Simulation summary

* tetragonal zinc monosulfide (ZnS) in P4_2/mnm, temperature: 300: DFT (r2SCAN) r2SCAN BTE lattice thermal conductivity along c at 300 K 20.39 W/(m K); vs expt.: ZnS (F-43m): thermal conductivity = 27 W/(m K) (300 K)
* tetragonal BaGeAs2 in I-42d, temperature: 300: r²SCAN+rVV10 r2SCAN BTE lattice thermal conductivity along c at 300 K 0.56 W/(m K)
* tetragonal ordered Mg0.5Zn0.5O in P-4m2, temperature: 300: DFT (r2SCAN) r2SCAN BTE lattice thermal conductivity along c at 300 K 33.70 W/(m K)
* chalcopyrite copper aluminium disulphide in I-42d, temperature: 300: DFT (r2SCAN) r2SCAN BTE lattice thermal conductivity along c at 300 K 6.90 W/(m K)
* Ca2PbGe2SiO9 in P-1, temperature: 300: DFT (r2SCAN) r2SCAN BTE lattice thermal conductivity along c at 300 K 1.88 W/(m K)
* tetragonal Cd2MgSb2 in P4_2/nmc, temperature: 300: DFT (r2SCAN) r2SCAN BTE lattice thermal conductivity along c at 300 K 0.61 W/(m K)
* sulvanite-type copper tantalum telluride, temperature: 300: r²SCAN+rVV10 r2SCAN BTE lattice thermal conductivity along c at 300 K 5.04 W/(m K)
* hexagonal BeKH3 in P6_3/mmc, temperature: 300: DFT (r2SCAN) r2SCAN BTE lattice thermal conductivity along c at 300 K 16.16 W/(m K)
* orthorhombic ordered RuIn0.5Ga2Al0.5 in Pnnm, temperature: 300: DFT (r2SCAN) r2SCAN BTE lattice thermal conductivity along c at 300 K 2.36 W/(m K)
* W2Se3S in P3m1, temperature: 300: r²SCAN+rVV10 r2SCAN BTE lattice thermal conductivity along c at 300 K 1.93 W/(m K)
* chalcopyrite-type zinc germanium diphosphide, temperature: 300: DFT (r2SCAN) r2SCAN BTE lattice thermal conductivity along c at 300 K 41.47 W/(m K), increase in κ_L from natural abundance to isotopically pure at 300 K in r2SCAN 8.7 %; vs expt.: thermal conductivity = 36 W/(m K) (chalcopyrite, single crystal, along c)
* monoclinic ordered RuGe0.5Si0.5 in P2_1, temperature: 300: DFT (r2SCAN) r2SCAN BTE lattice thermal conductivity along c at 300 K 10.74 W/(m K)
* monoclinic AlMgRbP2 in P2/m, temperature: 300: DFT (r2SCAN) r2SCAN BTE lattice thermal conductivity along c at 300 K 2.44 W/(m K)
* tetragonal ordered CdSe0.5S0.5 in P-4m2, temperature: 300, grain: 50: DFT (r2SCAN) r2SCAN BTE lattice thermal conductivity along c at 300 K 8.49 W/(m K), bulk-normalised phonon thermal conductivity κ_ph/κ_ph,bulk at grain size d = 50 nm and T = 300 K (r2SCAN) 30 %
* Cs4GaAlBi4 in Pnma, temperature: 300: DFT (r2SCAN) r2SCAN BTE lattice thermal conductivity along c at 300 K 0.38 W/(m K)
* Be10O7N2 in R3m, temperature: 300, grain: 20: DFT (r2SCAN) r2SCAN BTE lattice thermal conductivity along c at 300 K 62.09 W/(m K)
* monoclinic ZnSb2 in P2_1/c, temperature: 300: r²SCAN+rVV10 r2SCAN BTE lattice thermal conductivity along c at 300 K 8.72 W/(m K)
* trigonal GaSiCN in P3m1, temperature: 300: DFT (r2SCAN) r2SCAN BTE lattice thermal conductivity along c at 300 K 172.82 W/(m K)
* Li2MgNb4Ru4Ge4 in P-42m, temperature: 300: DFT (r2SCAN) r2SCAN BTE lattice thermal conductivity along c at 300 K 14.09 W/(m K), increase in κ_L from natural abundance to isotopically pure at 300 K in r2SCAN 6.2 %
* orthorhombic YGeSbTe4 in Pnma, temperature: 300: r²SCAN+rVV10 r2SCAN BTE lattice thermal conductivity along c at 300 K 0.72 W/(m K)
* monoclinic silicon sesquitelluride (Si2Te3) in C2/m, temperature: 300: r²SCAN+rVV10 r2SCAN BTE lattice thermal conductivity along c at 300 K 0.45 W/(m K)
* MgZnCl4 in I41cd, temperature: 300: DFT (r2SCAN) r2SCAN BTE lattice thermal conductivity along c at 300 K 0.40 W/(m K)
* monoclinic Ir9In7S24 in C2/m, temperature: 300: r²SCAN+rVV10 r2SCAN BTE lattice thermal conductivity along c at 300 K 9.73 W/(m K)
* Be4GeTe5 in P3m1, temperature: 300: r²SCAN+rVV10 r2SCAN BTE lattice thermal conductivity along c at 300 K 3.27 W/(m K)
* orthorhombic Ta2BaSe4 in Pbcm, temperature: 300: DFT (r2SCAN) r2SCAN BTE lattice thermal conductivity along c at 300 K 4.29 W/(m K)
* monoclinic discandium trisulfide (Sc2S3) in C2/m, temperature: 300: DFT (r2SCAN) r2SCAN BTE lattice thermal conductivity along c at 300 K 4.26 W/(m K)
* tetragonal TaAgLi2Te4 in P-42m, temperature: 300: DFT (r2SCAN) r2SCAN BTE lattice thermal conductivity along c at 300 K 2.89 W/(m K)
* tetragonal ordered Mg0.5Zn0.5S in I-42d, temperature: 300: DFT (r2SCAN) r2SCAN BTE lattice thermal conductivity along c at 300 K 15.42 W/(m K)
* orthorhombic TaBeLiO4 in Pnma, temperature: 300: DFT (r2SCAN) r2SCAN BTE lattice thermal conductivity along c at 300 K 6.65 W/(m K)
* 4H-aluminium nitride in P6_3mc, temperature: 300: DFT (r2SCAN) r2SCAN BTE lattice thermal conductivity along c at 300 K 207.27 W/(m K); vs expt.: AlN (wurtzite, P63mc): thermal conductivity = 2.85 W/(cm K) (300 K, highest measured value)
* cubic Ir2ZnSe4 in Fd-3m, temperature: 300: DFT (r2SCAN) r2SCAN BTE lattice thermal conductivity along c at 300 K 17.03 W/(m K)
* monoclinic Zr2HfN4 in C2/m, temperature: 300: DFT (r2SCAN) r2SCAN BTE lattice thermal conductivity along c at 300 K 6.02 W/(m K)